Compound, Symmetry, Functional, Volume [Å³/atom], experimental value
Rb2BaAu4Te4, #25, DFT (r2SCAN), 37.5, -
CaIn2P2, #194, r2SCAN+rVV10, 24.5, "volume = 24.39 Å³/atom (90 K, diffraction)"
KYCu2P2, #194, hybrid DFT (HSE06), 20.4, -
Th2UPdPt6, #139, r2SCAN+rVV10, 19.5, -
EuSiF6, R-3, DFT-PBE, 17.1, -
LiMn4AsS3, #156, DFT (r2SCAN), 20.3, -
NiSe2I2Br4, #2, r2SCAN+rVV10, 32.0, -
CsNaPtSb2, #63, r2SCAN+rVV10, 31.2, -
KBiHfS4, #25, r2SCAN+rVV10, 28.4, -
CdVO3, #62, DFT-PBE, 14.0, volume = 13.39 Å³/atom (diffraction)
WFe2Be, #225, DFT-PBEsol, 11.0, -
CuMnTeO6, #5, r2SCAN+U, 10.7, -